Calculated properties

formula, space group, case, measured, method, remark, result
rock-salt EuTe, -, -, "band gap 2.0 eV (4f-5d, optical spectroscopy)", HSE06+D3, -, calculated band gap 0.67 eV
Na3MoO4Cl, P4/nmm, -, -, PBE0, -, calculated band gap 6.84 eV
TbInO3, P63cm, -, -, SCAN, -, energy of formation -2.86 eV/atom
chalcopyrite CdSiAs2, "I-42d, no. 122", -, "a = 5.884, c = 10.882 Å (chalcopyrite, 298 K)", revPBE+D3, -, lattice constant a 5.883 Å; lattice constant c 10.772 Å
Na2SrGeS4, "R3c, no. 161", -, "volume 23.15 Å³/atom (296 K, diffraction)", vdW-DF2, -, volume 24.9 Å³/atom
Rh2VSn, "I4/mmm, no. 139", -, "a = 4.062, c = 7.291 Å (tetragonally distorted Heusler)", revPBE+D3, -, lattice constant a 4.008 Å; lattice constant c 7.293 Å
orthorhombic ZnGeN2, -, -, -, r2SCAN meta-GGA, -, energy of formation -0.34 eV/atom
NaCl-type LiBr, -, -, volume 20.81 Å³/atom (diffraction), "r²SCAN, at 300 K with vibrations", -, volume 21.7 Å³/atom
Na2CdGe2S6, Cc, -, -, DFT (PBEsol), -, calculated band gap 2.22 eV
CrB-type YSi, Cmcm, -, formation enthalpy -135 kJ/mol (298 K), rev-vdW-DF2, -, energy of formation -0.89 eV/atom
NiWO4, P2/c, -, -, vdW-DF-cx, in its own antiferromagnetic order, net moment 0.00 μB/atom
UO2, "Fm-3m, no. 225", -, "ordered moment 1.8 μB (for U, neutron diffraction)", vdW-DF3-opt2, -, spin moment of U 1.68 μB
ReO3-type ScF3, -, -, -, B3LYP, -, calculated band gap 8.80 eV
CsLu7S11, "Cmce, no. 64", -, -, MS2, -, energy of formation -2.14 eV/atom
Cs-I, -, -, "a = 6.05 Å (bcc, equilibrium value at absolute zero)", DFT (PBE), -, lattice constant a 6.156 Å
1T-TiS2, "P-3m1, no. 164", -, volume 18.96 Å³/atom (diffraction), "PET-MAD (a learned potential that was trained on r²SCAN), at its own relaxed structure and not DFT's", -, volume 20.4 Å³/atom
Na6Si3OS8, "P21/c, no. 14", geometry optimized with r2SCAN, Na6Si3OS8 (monoclinic): band gap 3.57 eV, "r²SCAN with independent particles and HSE06's gap, where absorption reaches 1 per μm", "by direct transitions alone, 0.28 eV above the indirect gap", calculated optical gap 4.87 eV
BaSm2CuO5, Pnma, -, volume 14.42 Å³/atom (diffraction), r2SCAN meta-GGA, -, volume 14.4 Å³/atom
K2Sn2S5, "C2/c, no. 15", -, -, B3LYP, -, lattice constant a 11.456 Å; lattice constant b 8.109 Å; lattice constant c 11.741 Å; cell angle β 108.18 degrees
tetragonal rutile SnO2, -, -, "highest zone-centre phonon 777 cm⁻¹ (rutile, single crystal, B2g mode)", "r²SCAN, harmonic", without LO-TO splitting, top optical phonon 764 cm-1
CsCl-type TmAu, -, -, -, PBE0, -, energy of formation -0.90 eV/atom
ferroelectric LiNbO3, R3c, on the r2SCAN structure, "refractive index 2.29 (at 633 nm, zero field), size of the birefringence 0.09 (single crystal, at 589 nm)", "r²SCAN with independent particles and r²SCAN's gap, at long wavelengths", -, refractive index 2.28; birefringence 0.110
hedenbergite (CaFeSi2O6), -, -, -, r²SCAN+rVV10, in its own antiferromagnetic order, net moment 0.00 μB/atom
Li2MoO3(TeO3), "P21/c, no. 14", -, -, r2SCAN meta-GGA, -, cohesive energy 4.74 eV per atom
Pb4V2O4(Se2O5)(SeO3)4, "Fdd2, no. 43", -, "volume 15.07 Å³/atom (296 K, diffraction)", PBE0, -, volume 16.1 Å³/atom
CdI2-type CoBr2, -, -, bulk modulus 24.9 GPa, r²SCAN+D4, -, bulk modulus 23 GPa
CdCl2-type CoCl2, -, -, -, HSE06 hybrid DFT, in its own antiferromagnetic order, net moment 0.00 μB/atom
NaMnF3, Pnma, -, "a = 5.747, b = 8.004, c = 5.548 Å (diffraction, on the paper's own axes)", B3LYP, -, lattice constant a 5.778 Å; lattice constant b 8.070 Å; lattice constant c 5.576 Å
fluorite-type SrCl2, "Fm-3m, no. 225", -, a = 6.99 Å (CaF2 type), r²SCANh, -, lattice constant a 6.995 Å
MnP-type IrSi, -, -, formation enthalpy -134 kJ/mol (298 K), HSE06 hybrid DFT, -, energy of formation -0.85 eV/atom
CaZnOS, "P63mc, no. 186", -, -, r²SCAN+D4, -, energy of formation -2.11 eV/atom
paratellurite (TeO2), -, -, volume 14.66 Å³/atom (diffraction), optB88-vdW, -, volume 14.9 Å³/atom